First-principles data

formula; space group; case; experiment; functional; remark; result
TaV2C2; Immm; -; -; DFT-LDA; -; mean density of states in a window of roughly ±0.2 eV centred on E_F 0.482 states/eV per atom
In2BiSbO8; Immm; -; -; r2SCAN meta-GGA; -; effective mass of electrons 0.16 mₑ
AgPd5Al4; P4/mmm; -; -; vdW-DF3-opt1; doubtful: it includes the strain energy of another functional's geometry; formation enthalpy -0.77 eV per atom
Heusler Co2FeSn; Fm-3m; -; -; HSE12s; -; "mean density of states in a window of roughly ±0.2 eV centred on E_F 0.409 states/eV per atom; DOS spin polarization near E_F -58.73 %; largest atomic spin magnetic moment 3.520 μ_B"
ScCu2GaO4; P-3m1; -; -; PET-OMat-S (machine-learned potential); -; "elastic stiffness c44 18.31 GPa; isotropic Poisson ratio (VRH) 0.360; v_L (polycrystal) 6.161 km s⁻¹; shear sound speed (polycrystalline) 2.881 km s⁻¹; Debye temperature from elastic constants 418.8 K"
SrCaCdI6; P312; -; -; PET-OMat-S+D3(BJ) (machine-learned potential); -; atomic volume 40.1 Å^3/atom
CrMoRu; Imma; -; -; WC; -; mean density of states in a window of roughly ±0.4 eV centred on E_F 0.792 states/eV per atom
TaNiGe; P-6m2; -; -; r2SCAN meta-GGA; -; atomic volume 14.1 Å^3/atom
Ag2CaPbCl6; R3; -; -; r2SCAN meta-GGA; -; "average electronic part of the relative permittivity 3.555; n_∞ (orientational average) 1.885; birefringence Δn (n_e − n_o) -0.019"
Ga2AlPBi2; I-4m2; -; -; BLYP; -; mean density of states in a window of roughly ±0.2 eV centred on E_F 0.050 states/eV per atom
beryllium oxide; P4_2/mnm; -; volume 6.97 Å³/atom (diffraction); N12; -; atomic volume 7.0 Å^3/atom
Ge3Si7; Imm2; +0.5% uniaxial strain along [010]; -; DFT (PBEsol); -; calculated E_g^dir 0.289 eV
Ga3AlP3N; Amm2; -; -; PET-OMAD-S (machine-learned potential); -; "G_VRH 51.27 GPa; E_VRH 130.2 GPa; isotropic Poisson ratio (VRH) 0.269; H_V (empirical estimate) 7.742 GPa; v_L (polycrystal) 6.315 km s⁻¹; shear sound speed (polycrystalline) 3.549 km s⁻¹"
InB4NAs4; R3m; -; -; PET-MAD-S 1.6 (machine-learned potential); -; formation enthalpy -0.13 eV per atom
NbCo4Ag; F-43m; -; -; rMS-RPBEl; doubtful; atomic volume 12.7 Å^3/atom
RbLiGeF6; P312; -; -; r2SCAN meta-GGA; -; "unit cell dimension a 5.132 Å; unit cell dimension c 6.080 Å; theoretical density 3.341 g cm⁻³; mean nearest-neighbour (NN) spacing 1.940 Å"